DFT results

trigonal InB₃P₂Sb₂ (P3m1, no. 156) by PBEsol (remark: without LO-TO splitting) → highest zone-center phonon 693 cm-1
Lu2ZrIn (P4/mmm) by r2SCAN (remark: without LO-TO splitting) → highest zone-center phonon 147 cm-1
monoclinic In₄O₅Te (C2/m, no. 12) by HSE06 (remark: without LO-TO splitting) → highest zone-center phonon 740 cm-1
tetragonal BeCdSe₂ (P4̄m2, no. 115) by PBEsol (remark: without LO-TO splitting) → highest zone-center phonon 490 cm-1
tetragonal Zn₅S₂Se₂Te (I4̄m2, no. 119) by r2SCAN (remark: without LO-TO splitting) → highest zone-center phonon 305 cm-1
tetragonal Na₃Hg₂In₃Te₈ (P4̄, no. 81) by SevenNet-l3i5 (machine-learned potential) (remark: without LO-TO splitting) → highest zone-center phonon 174 cm-1
Z-phase NbCrN, uniaxial strain ∥ [001]: +1% by HSE06 (remark: without LO-TO splitting) → highest zone-center phonon 597 cm-1
HfMoNb2Ge2 (I4mm) by PET-MAD-S 1.6 (machine-learned potential) (remark: without LO-TO splitting) → highest zone-center phonon 296 cm-1
Sr2Mn2OTe2F2 (I4/mmm), -1.5% uniaxial strain along [110] by PBEsol (remark: without LO-TO splitting) → highest zone-center phonon 360 cm-1
rhombohedral ZnIn₂SnO₆ (R3, no. 146) by PBEsol (remark: without LO-TO splitting) → highest zone-center phonon 609 cm-1
Ba2SrCaTe4 (P2/m) by PET-MAD-S 1.6+D3(BJ) (machine-learned potential) (remark: without LO-TO splitting) → highest zone-center phonon 172 cm-1
tetragonal Ni₂Cu₂Al (I4/mmm, no. 139) by r2SCAN (remark: without LO-TO splitting) → highest zone-center phonon 338 cm-1
tetragonal Mo₂IrSi₃ (P4/mmm, no. 123), +1% (110) biaxial strain by PBEsol (remark: without LO-TO splitting) → highest zone-center phonon 367 cm-1
trigonal CdHgBe₂Te₄ (P3m1, no. 156) by PET-MAD-S 1.6 (machine-learned potential) (remark: without LO-TO splitting) → highest zone-center phonon 480 cm-1
monoclinic Al₂Ga₂NAs₃ (Cm, no. 8) by PET-OMAD-S (machine-learned potential) (remark: without LO-TO splitting) → highest zone-center phonon 515 cm-1
CuF3 (C2/m), -2.4% biaxial strain in the (001) plane by HSE06+D3(BJ) (remark: without LO-TO splitting) → highest zone-center phonon 542 cm-1
orthorhombic Si₂CGe (Fmm2, no. 42), uniaxial strain ∥ [001]: -1.6% by HSE06 (remark: without LO-TO splitting) → highest zone-center phonon 720 cm-1
monoclinic NaLiAu₂F₈ (C2/m, no. 12) by r2SCAN (remark: without LO-TO splitting) → highest zone-center phonon 605 cm-1
cubic IrGe (P2₁3, no. 198) by HISS (remark: without LO-TO splitting) → highest zone-center phonon 234 cm-1
monoclinic PdTeO₃ (P2₁/m, no. 11), (001) biaxial strain, ε∥ = +1%, ε⊥ = 0 by r2SCAN+rVV10 (remark: without LO-TO splitting) → highest zone-center phonon 706 cm-1
ZnS (P3m1) by HSE06 (remark: without LO-TO splitting) → highest zone-center phonon 344 cm-1 [expt.: ZnS (F-43m): highest zone-centre phonon = 277 cm⁻¹ (Raman scattering at room temperature)]
tetragonal Cs₂SnCl₄Br₂ (I4/mmm, no. 139) by r2SCAN (remark: without LO-TO splitting) → highest zone-center phonon 289 cm-1
orthorhombic RbO (Immm, no. 71) by PET-OMAD-S (machine-learned potential) (remark: without LO-TO splitting) → highest zone-center phonon 831 cm-1 [expt.: highest zone-centre phonon = 782 cm⁻¹ (powder, Raman)]
trigonal In₂GaAsSb₂ (P3m1, no. 156) by SG4 (remark: without LO-TO splitting) → highest zone-center phonon 214 cm-1